First-principles data

Compound & Symmetry & Case & experiment & Method & Result \\
\hline
BiCdO$_2$I & P4/mmm & - & - & r2SCAN+rVV10 & volume 20.4 Å³ per atom \\
Li7N2Br & Cmmm & start: r²SCAN & - & GW (G0W0@r2SCAN) & computed band gap 3.17 eV \\
iodine(V) oxide & P2$_1$/c & - & density 4.98 g/cm³ (298 K) & r2SCAN+rVV10 & density 5.30 g/cm³; energy above competing phases -59 meV/atom; cohesive energy 2.74 eV/atom \\
LiCaAuGe & F-43m & - & - & r2SCAN & net magnetic moment 0.00 μB per atom \\
NaBH$_4$S$_4$ & I-4 & - & - & r2SCAN & computed least direct gap 4.46 eV \\
β-hafnium nitride iodide & - & - & - & r2SCAN+D4 & volume 20.9 Å³ per atom \\
K$_2$Ag$_2$SiTe$_4$ & P2/c & - & - & HSE06 & computed least direct gap 2.03 eV \\
Y4Ir & P4/nbm & - & - & PBE & density 6.14 g/cm³; energy above competing phases 170 meV/atom; cohesive energy 5.10 eV/atom; states at Fermi level 1.66 per eV per atom \\
Ba$_2$GeSe$_4$ & P2$_1$/m & - & volume 30.72 Å³/atom (diffraction) & r2SCAN & volume 31.6 Å³ per atom \\
BaIr2B2 & Fddd & - & - & PBE & formation energy -0.51 eV per atom \\
Gd$_2$CoAlO$_6$ & P2$_1$/c & - & - & PBE & formation energy -2.73 eV per atom \\
LiH$_6$AsO$_6$ & P1 & - & - & r2SCAN+rVV10 & net magnetic moment 0.00 μB per atom \\
Ca$_2$Y$_2$ZnN$_4$ & I4/mmm & - & - & r2SCAN+rVV10 & formation energy -1.39 eV per atom \\
FeGaAs$_2$O$_8$ & P2/m & - & - & r2SCAN+U & formation energy -1.60 eV per atom \\
IrTeCl & C2/m & - & - & r2SCAN+D4 & volume 23.9 Å³ per atom \\
beryllium carbonate & Ama2 & - & - & PBE0 & computed least direct gap 8.97 eV; density 2.24 g/cm³; energy above competing phases -61 meV/atom \\